Simulation summary

Ba6W2ON6 [R-3, #148] / r2SCAN shifted to the HSE06 gap / calculated offset of the absorption onset above the band gap: 0.22 eV / direct absorption onset at α = 10 μm⁻¹: 1.89 eV / α_direct at λ = 589 nm: 8.7 per μm / ideal solar cell efficiency for a 0.5 μm thick absorber with direct absorption only: 19.4 %
CsCuTiSe3 [P2_1/m, #11] / r2SCAN+rVV10 / Cu quadrupolar coupling constant C_Q (absolute value): 8.17 MHz / highest Cu NQR frequency: 4.09 MHz / principal component of the electric field gradient at the titanium site: -2.82 ×10²¹ V/m² / Ti quadrupolar asymmetry parameter η_Q: 0.16 / Ti quadrupolar coupling constant C_Q (absolute value): 16.8 MHz / highest Ti NQR frequency: 3.60 MHz
Ir4AgB3 [Pmmm, #47] / DFT-r2SCAN / E_form: -0.2 eV atom⁻¹
Hf2NbAl [P4/mmm] / DFT-r2SCAN / mean atomic volume: 19 Å^3/atom
C3H3NO2S2 [P2_1/c, #14] / r2SCAN+rVV10 / mean atomic volume: 12 Å^3/atom; vs experimental value: volume 12.61 Å³/atom (293 K, diffraction)
Sr2Cr2O7 [C2/m] / r2SCAN+U / Pugh's ratio B/G: 3.28 / speed of longitudinal sound waves: 5.06 km s⁻¹ / shear wave velocity: 2.36 km s⁻¹ / v_m: 2.65 km s⁻¹ / Debye temperature θ_D: 312 K / κ_L,min: 0.85 W/(m·K)
Ni12Cu2Si7 [P-6, #174] / DFT-r2SCAN / reflectance at a wavelength of 450 nm: 45 % / reflectance at a wavelength of 550 nm: 52 % / reflectance at a wavelength of 633 nm: 55 % / reflectance at a wavelength of 650 nm: 56 %
C11H17ClO2 [P-1, #2] / DFT-HSE06 / calculated E_gap: 5.6 eV
Co(PF6)2 [P-1, #2] / r2SCAN+U+rVV10 / elastic stiffness C24: 0.3 GPa / elastic stiffness C25: 1.9 GPa / elastic stiffness C26: 2.0 GPa / elastic stiffness C34: -0.4 GPa / elastic stiffness C35: -3.4 GPa / elastic stiffness C36: 3.6 GPa
Ag2HgGeSe2S2 [C2, #5] / GW (G₀W₀@r2SCAN) / calculated E_gap: 1.1 eV
La2MgFe2 [Cmmm] / DFT-r2SCAN (remark: metallic, and in good metals electrons carry most of the heat) / Pugh's ratio B/G: 1.79 / speed of longitudinal sound waves: 3.63 km s⁻¹ / shear wave velocity: 2.05 km s⁻¹ / v_m: 2.28 km s⁻¹ / Debye temperature θ_D: 232 K / κ_L,min: 0.50 W/(m·K)
MgAu2Zn [P4/mmm, #123] / DFT-r2SCAN / electron occupation of the 5d subshell per gold atom: 9.8 / mean energy of the filled gold 5d states measured from the Fermi level: -5.12 eV / electron occupation of the 3d subshell per zinc atom: 10 / mean energy of the filled zinc 3d states measured from the Fermi level: -7.76 eV